Computed values

With TASK, we obtain for Hg(In) (4-fold site) in monoclinic In₃AlSe₆ in Cm (1 in every 12 substituted) a calculated largest spacing between adjacent energy levels near the Fermi level of 1.208 eV and a calculated energy gap between occupied and unoccupied states of 0.000 eV.

Calculations on the (100) face of tetragonal Ti₂NiZn₅ in I4/mmm (film thickness 3.8 Å) with r²SCAN yield a work function φ of 4.0 eV.

Calculations on trigonal NaIrS₂ in P3̄m1 with r²SCAN yield a cell volume per atom of 18 Å³/atom.

With AM05, we obtain for S(Pd) (q = 0) in orthorhombic PdGeS in Pca2₁ (supercell size: 24 atoms, reference: pure elements) (remark: doubtful: it includes the strain energy of another functional's geometry) an E_f of 1.2 eV.

With SevenNet-l3i5 (machine-learned potential), we obtain for Ag substituting for Y (8-fold site) in Y5Si3 in P63/mcm (1 in 30) a substitution energy E_sub of 1.6 eV.

With PBEsol, we obtain for Ni4Pt4Cu in I4/mmm a D(E) averaged from about 0.4 eV below to about 0.4 eV above EF of 1.445 states/eV per atom, a spin polarization around the Fermi energy of -43.46 %, a largest atomic spin magnetic moment of 0.705 μ_B and a mixing energy relative to Ni₈Cu and Pt₈Cu in the I4/mmm structure of -12.99 meV per atom.

With PET-MAD-S 1.6 (machine-learned potential), we obtain for Zr substituting for Mo in MoAl5 in P6322 (1 in 8) a substitution energy E_sub of 0.4 eV.

Calculations on Ce(Sc) in 2H-ScCuO₂ in P6₃/mmc (1 in every 8 substituted) with r²SCAN yield a substitution energy E_sub of 1.3 eV.

Calculations on Ti4Ir4SiGe3 in Pm with r²SCAN+D3(BJ) (remark: doubtful: it includes the strain energy of another functional's geometry) yield an enthalpy of formation of -0.9 eV atom⁻¹.

Calculations on the (110) surface of Cs2RbAsF6 in Fm-3m (10.0 Å film) with HSE06 yield a calculated lowest direct bandgap of 4.655 eV.

Calculations on monoclinic Al₅Ga₃P₄As₄ in Cm with r²SCAN+D4 yield a cell volume per atom of 22 Å³/atom.

With vdW-DF2, we obtain for Mg2CdHg5S8 in I-42m a cell volume per atom of 28 Å³/atom.

With PBEsol, we obtain for Ti(Ca) in orthorhombic Ca₂AgGa₆Sn in C222 (1 in every 6 substituted) a D(E) averaged from about 0.4 eV below to about 0.4 eV above EF of 0.367 states/eV per atom.

Calculations on the (110) face of ceria (CeO₂) (film thickness 9.5 Å) with mTASK yield an E_vac − E_VBM of 4.6 eV. Experimentally, CeO2 (Fm-3m) has an ionisation energy of 7.55 eV (film, (111) face, photoelectron spectroscopy).

Calculations on Sn(Sc) (q = 0) (14-fold site) in rhombohedral Sc₄RuRh₂Sn in R3̄m (supercell of 32 atoms) with r²SCAN yield a D(E) averaged from about 0.4 eV below to about 0.4 eV above EF of 0.453 states/eV per atom.

Calculations on Sn3Si5 in Pm with TASK yield a calculated largest spacing between adjacent energy levels near the Fermi level of 0.720 eV and a calculated energy gap between occupied and unoccupied states of 0.720 eV.